Computed values

monoclinic Zn7S3TeSe3 (Cm, No. 8) by hybrid DFT (HSE06) => calculated band gap 1.89 eV
orthorhombic In3B2PAs4 (Imm2, No. 44), (010) surface plane, slab thickness = 7.6 Å by r²SCAN+D4 => density of states within about 0.2 eV of the Fermi level 0.132 states/eV per atom
Ba2CdSb2 (Cmc21), (100) surface, 7.3 Å film by HSEsol => calculated smallest direct gap 0.896 eV
Hf2Zr3C2N3 (I4/mmm), (110) surface, 9.2 Å film by DFT (PBEsol) => surface energy 1.69 J/m²
triclinic HfTiS3Se (P1, No. 1) by r²SCAN+D3(BJ) => volume 21.3 Å³ per atom
CoCu5Al (R3m) by MACE-MPA-0 (machine-learned potential) => energy of formation 0.04 eV per atom
orthorhombic MgCu2O3 (Pmmn, No. 59), bismuth on the copper site (Bi_{Cu}), 12.5% Bi doping by DFT (PBEsol) => density of states within about 0.4 eV of the Fermi level 0.390 states/eV per atom
fcc cobalt, (111) surface plane, slab thickness = 8.0 Å by hybrid DFT (HSE06) => net moment 1.89 μB per atom
trigonal WVS3Se (P3m1, No. 156) by r²SCAN+D3(BJ)-ATM => density of states within about 0.4 eV of the Fermi level 0.180 states/eV per atom, spin polarisation near the Fermi level -47.31 %, largest spin moment on one atom 0.973 μB
tetragonal V4AgS8 (I-4m2, No. 119), (001) surface plane, slab thickness = 14.4 Å by DFT (r2SCAN) => density of states within about 0.2 eV of the Fermi level 0.348 states/eV per atom, spin polarisation near the Fermi level 70.90 %, largest spin moment on one atom 1.593 μB
triclinic Cu4As4ClF19 (P1, No. 1) by HSE06+D3(BJ) (remark: not the ground state; doubtful) => calculated widest gap near the Fermi level 4.081 eV
TiZn2Al5 (P-1) by DFT (r2SCAN) => density of states within about 0.4 eV of the Fermi level 0.322 states/eV per atom
trigonal TiCo2P2 (P-3m1, No. 164), iron on the cobalt site (Fe_{Co}), 16.7% Fe doping by PBEsol+DMFT => largest lasting moment of a d shell in the paramagnet 0.297 μB, largest instantaneous moment of a d shell 1.700 μB
monoclinic NbW2Mo8 (C2/m, No. 12), (110) surface plane, slab thickness = 8.3 Å by WC => calculated band gap 0.00 eV
Pd7Cu (Fm-3m), Co substituting for Cu, 1 in 4 by HSE03 => spin polarisation near the Fermi level -64.25 %, largest spin moment on one atom 2.568 μB
tetragonal MgHf2Ni9 (P4/mmm, No. 123), zirconium on the hafnium site (Zr_{Hf}), 1 of 8 replaced by DFT (PBEsol) => density of states within about 0.4 eV of the Fermi level 0.870 states/eV per atom, spin polarisation near the Fermi level -19.86 %, net spin moment of the cell 4.09 μB, largest spin moment on one atom 0.352 μB
rhombohedral cesium hexafluorobromate (R-3m, No. 166), (11-20) surface plane, slab thickness = 11.5 Å by hybrid DFT (HSE06) => calculated smallest direct gap 4.854 eV
tetragonal Cr2FePt9 (P4/mmm, No. 123) by DFT (r2SCAN) => lattice constant a 3.894 Å, lattice constant c 11.68 Å
InAlS2 (C2/m) by DFT-LDA => volume 23.7 Å³ per atom
Co2FeAl (Fm-3m) by vdW-DF2 => density of states within about 0.4 eV of the Fermi level 0.573 states/eV per atom, spin polarisation near the Fermi level -27.90 %, largest spin moment on one atom 2.639 μB [expt.: CoFe0.5Al0.5 (Pm-3m): ordered moment = 2.68 μB (film, 10 nm, for Fe, 300 K, XMCD sum rules)]
orthorhombic rubidium tin trichloride (Amm2, No. 38), (010) surface plane, slab thickness = 15.2 Å by DFT (PBEsol) (remark: doubtful: the cells may differ in a second way, such as a distortion that only some of them made, so their differences needn't come from the stated change) => ionization potential 5.29 eV
rhombohedral SnZnSSe (R3m, No. 160), sheet, 1L by HSE06@PBE (remark: doubtful) => ionization potential 6.11 eV
MnAu3, (100) film, thickness t ≈ 8 Å by hybrid DFT (HSE06) => spin polarisation near the Fermi level -32.44 %, largest spin moment on one atom 4.637 μB
rhombohedral indium sulfide (R-3c, No. 167), bismuth on the sulfur site (Bi_{S}), 1 of 18 replaced by SCAN+rVV10 (remark: doubtful: the moment doesn't fit the electron count, so bands are partly filled on this k-mesh) => net spin moment of the cell 0.609 μB, largest spin moment on one atom 0.115 μB